PBE+U predicts that gadolinium iron silicide (Gd2Fe3Si6) [Cmmm, orthorhombic] has a maximum spin magnetic moment on a single atom of 6.900 Bohr magnetons.

DFT (r2SCAN) gives TaTiRu2 intermetallic [P4/mmm, tetragonal] (remark: doubtful) a density of states within about 0.2 eV of the Fermi energy of 0.793 states/eV per atom.

DFT (LDA) gives NbSi4C5 [I-4m2, tetragonal] a density of states within about 0.2 eV of the Fermi energy of 0.294 states/eV per atom.

DFT (PBEsol) gives lead zirconium hafnium oxide (Pb3ZrHf2O9) [P4/mmm, tetragonal] (in the Ba3ZrHf2O9 lattice) an average nearest-neighbor distance of 2.252 angstrom and an avg. NN distance at the Pb site (12 neighbors) of 2.945 angstrom.

PET-OMat-S (machine-learned potential) predicts that Li3NbS4 [P-43m] (+1.5% biaxial strain in the (001) plane) has a strain energy Es of 1.212 meV per atom and an average in-plane stress (σxx + σyy)/2 (tensile > 0) of 0.441 GPa.

DFT (PBEsol) predicts that titanium vanadium silicide (TiVSi4) [Amm2, orthorhombic] has a cell volume per atom of 13.5 A^3/atom.

LAK gives tungsten arsenide (WAs) [I4_1md, tetragonal] a density of states within about 0.2 eV of the Fermi energy of 0.540 states/eV per atom and a ⟨vF⟩ of 4.634 10⁵ m/s.

PBE+D3 gives Ge2N2O [Cmc21] (+1.2% uniaxial strain along [001]) an average electron effective mass of 0.32 mₑ.

DFT (LDA) predicts that silver iodide (Ag2I3) [R-3c, rhombohedral] (remark: doubtful: it relaxed to a cell whose proportions differ from the given one's by over 8%) has a density of states within about 0.2 eV of the Fermi energy of 0.923 states/eV per atom.

DFT (PBEsol) gives calcium tin molybdenum oxide (CaSnMoO6) [P312, trigonal] (remark: without LO-TO splitting) a highest phonon wavenumber at q = 0 (without LO–TO splitting) of 732 1/cm.

DFT (LDA) predicts that ordered Ge0.125Si0.875 [Cm, monoclinic] (under 1.5 GPa pressure) has a calculated band gap Eg of 0.44 eV.

DFT (PBE) gives ScZr4Ni5Sn5 [R3m] a heat of formation of -0.67 eV per atom.

DFT (r2SCAN) predicts that TaGa3 [I4/mmm] has a cell volume per atom of 15.7 A^3/atom. In the lab, it shows a volume of 16.05 Å³/atom (diffraction).

DFT (PBEsol) predicts that hafnium zirconium nitride (HfZr2N3) [Immm, orthorhombic] (+2% (100) biaxial strain) has a density of states within about 0.2 eV of the Fermi energy of 0.325 states/eV per atom, a strain energy Es of 15.14 meV per atom and an average in-plane stress (σxx + σyy)/2 (tensile > 0) of 9.898 GPa.

WC predicts that gallium phosphide (GaP) has a calculated smallest valence-to-conduction band gap at the same k-point of 1.762 eV. Experiment gives it a smallest direct gap of 2.77 eV (E0 transition).

r²SCAN+rVV10+SOC predicts that ordered CdSe0.5Te0.5 [P3m1, trigonal] has a calculated smallest valence-to-conduction band gap at the same k-point of 0.393 eV.

DFT (PBE) gives RuCoCdAl intermetallic [P4mm, tetragonal] a cell volume per atom of 14.5 A^3/atom.

GLLB-SC gives Si3N4 [Fd-3m, cubic] (in the Ge3N4 lattice) a calculated band gap Eg of 4.68 eV. As measured, unstrained Si3N4 (amorphous) has a band gap of 5.0 eV (stoichiometric).

DFT (PBEsol) gives ordered Sc0.8Al0.2N [R-3m, rhombohedral] (-1.2% uniaxial strain parallel to [0001]) a cell volume per atom of 10.5 A^3/atom.

DFT (PBEsol) gives rock-salt SiC [Fm-3m] (+1.2% uniaxial strain along [111]) (remark: without LO-TO splitting) a highest phonon wavenumber at q = 0 (without LO–TO splitting) of 428 1/cm. When unstrained SiC (3-layer polytype, F-43m) is measured, the highest zone-centre phonon is 795 cm⁻¹ (Raman).

DFT (LDA) gives a sheet of PbTaVS6 a calculated smallest valence-to-conduction band gap at the same k-point of 0.608 eV.

hybrid DFT (HSE06) predicts that strontium calcium tantalum oxide (SrCaTa2O6) [P4/mmm, tetragonal] has a calculated band gap Eg of 0.00 eV.

PET-OMAD-S (machine-learned potential) gives tantalum tungsten carbide (Ta3W2C5) [I4/mmm, tetragonal] a cell volume per atom of 10.7 A^3/atom.

DFT (PBE) gives potassium manganese chloride (K6MnCl8) [Fm-3m, cubic] a net magnetic moment μ of 0.33 μB/atom.